Experiment gives HgMoO4 (C2/c) a volume of 13.58 Å³/atom (diffraction). CHGNet 0.3.0 (machine-learned potential) predicts that HgMoO4 (space group #15) has a volume per atom of 14.8 A^3/atom. rev-vdW-DF2 predicts that Y3S2 (space group #166) has a volume per atom of 23.7 A^3/atom. r²SCAN+rVV10 predicts that YSc2GaO (space group #123) has a volume per atom of 17.8 A^3/atom. OFR2 gives Sc2NiAg (space group #225) a volume per atom of 17.5 A^3/atom. r²SCAN+rVV10+SOC predicts that In2Al2N3P (space group #25) has a volume per atom of 14.8 A^3/atom. MACE-MPA-0 (machine-learned potential) gives NaSnAs (space group R3m) a volume per atom of 27.3 A^3/atom. HISS predicts that FeCo3Cu2 (space group #10) has a volume per atom of 12.5 A^3/atom. PET-MAD-S 1.6 (machine-learned potential) gives BaGa2S2Te2 (space group #66) a volume per atom of 31.4 A^3/atom. r2SCAN meta-GGA gives MgHg2Se2Te (space group Imm2) a volume per atom of 30.5 A^3/atom. HISS predicts that Sc2AgAl (space group #63) has a volume per atom of 19.9 A^3/atom. DFT (PBEsol) predicts that PdPt3Te4 (space group #12) has a volume per atom of 21.3 A^3/atom. DFT-LDA predicts that Ba3BeN2Se (space group #123) has a volume per atom of 24.2 A^3/atom. PET-OMAD-S (machine-learned potential) gives NaMg2InSe3S (space group #8) a volume per atom of 27.1 A^3/atom. AM05 predicts that PdNiAuIn (space group #47) ((001) biaxial strain, ε = -2%) has a volume per atom of 15.0 A^3/atom. MS1 gives BaAu2In (space group #166) a volume per atom of 27.7 A^3/atom. r2SCAN meta-GGA gives Rb2TeS2F4 (space group #12) a volume per atom of 22.9 A^3/atom.